Computed values

Task: estimate the MS-B86bl result for CaCrF6 [R-3].
Answer: net magnetic moment 0.25 μB/atom

Q: What does v2-sregTM give for Sc2CoIn [P4/mmm, tetragonal] (-1.5% equibiaxial strain in (100))?
A: The net magnetic moment is 0.22 μB/atom.

Task: estimate the DFT-PBEsol result for GdMoN3 [Cmcm, orthorhombic].
Answer: net magnetic moment 1.40 μB/atom

Task: estimate the SCAN result for CsCl-type MnPd (-1.2% equibiaxial strain in (001)) (remark: not the ground state).
Answer: net magnetic moment 2.30 μB/atom

Q: What does OFR2 give for CuNiO2 [C2/m, monoclinic]?
A: The net magnetic moment is 0.25 μB/atom.

Task: estimate the DFT-r2SCAN result for TaIrCoNi [I-4m2, tetragonal] (fixed TaIrPtNi cell).
Answer: net magnetic moment 0.44 μB/atom

Task: estimate the DFT-PBEsol result for Co6In2CN [Fm-3m].
Answer: net magnetic moment 0.43 μB/atom

Task: estimate the DFT-PBEsol result for LaTi2SnC [P4/mmm].
Answer: net magnetic moment 0.17 μB/atom

Q: What does DFT-PBEsol give for Fe2RuCd3 [P4/mmm, tetragonal]?
A: The net magnetic moment is 0.95 μB/atom.

Task: estimate the GAM result for Co3InN [Pm-3m, cubic].
Answer: net magnetic moment 0.65 μB/atom

Q: What does DFT-r2SCAN give for MgNi2Ga [P4/mmm] (on the lattice of MgPt2Ga)?
A: The net magnetic moment is 0.00 μB/atom.

Task: estimate the r2SCAN0 result for Cd4MnSe2Te3 [Imm2] (remark: not the ground state).
Answer: net magnetic moment 0.50 μB/atom

Task: estimate the TM result for Mn4Rh4BiSb3 [P-43m, cubic].
Answer: net magnetic moment 1.15 μB/atom

Q: What does DFT-PBEsol give for MnGaF6 [R-3, rhombohedral]?
A: The net magnetic moment is 0.50 μB/atom.

Q: What does DFT-PBEsol give for PrSF [P4/nmm, tetragonal]?
A: The net magnetic moment is 0.67 μB/atom.

Q: What does WC give for MgTaNi2 [Fm-3m, cubic] (fixed MgTaRu2 cell)?
A: The net magnetic moment is 0.00 μB/atom.

Q: What does DFT-HSE06 give for corundum V2O3 (+2% equibiaxial strain in (11-20), other strain components zero) (remark: doubtful: it relaxed to a cell whose proportions differ from the given one's by over 8%)?
A: The net magnetic moment is 0.80 μB/atom.

In experiments on unstrained NbCo2Al (Fm-3m), the saturation moment per atom is 0.3375 μB.
Task: estimate the DFT-r2SCAN result for Heusler NbCo2Al [Fm-3m, cubic] (+0.8% equibiaxial strain in (001)).
Answer: net magnetic moment 0.50 μB/atom

Q: What does DFT-r2SCAN give for MnSeF [P3m1, trigonal]?
A: The net magnetic moment is 1.33 μB/atom.

Q: What does PBEsol+SOC give for Cu2CoCrO4 [C2/m, monoclinic]?
A: The net magnetic moment is 0.00 μB/atom.

Task: estimate the DFT (LDA) result for ZrMn2O6 [P-31m, trigonal] (remark: not the ground state).
Answer: net magnetic moment 0.67 μB/atom

Task: estimate the DFT-HSE06 result for La2TiTe [R-3m] (remark: not the ground state).
Answer: net magnetic moment 0.94 μB/atom

Task: estimate the DFT-PBEsol result for V3Fe5 [R32, rhombohedral] (fixed Mn3Fe5 cell) (remark: doubtful: two programs disagree under PBEsol).
Answer: net magnetic moment 0.22 μB/atom

Q: What does DFT-HSE06 give for EuAs2O4I [P4/mmm, tetragonal]?
A: The net magnetic moment is 0.75 μB/atom.